crystal & space group & experimental value & theory & remark & result \\
\hline
HgPbTe$_2$ & R-3m & - & rSCAN & - & mean atomic volume 31.6 Å^3/atom \\
In$_2$TeSe & P-6m2 & - & LDA & - & theoretical band gap 0.00 eV \\
pyrite-type PdS$_2$ & Pa-3 & PdS2 (Pbca): volume = 18.99 Å³/atom (diffraction) & PET-OMat-S (machine-learned potential) & - & mean atomic volume 17.6 Å^3/atom \\
SnSi$_{11}$ & Cm & - & HSE06 & doubtful: the step to a band edge, which was taken from another method's bands, may not hold here & theoretical band gap 0.61 eV \\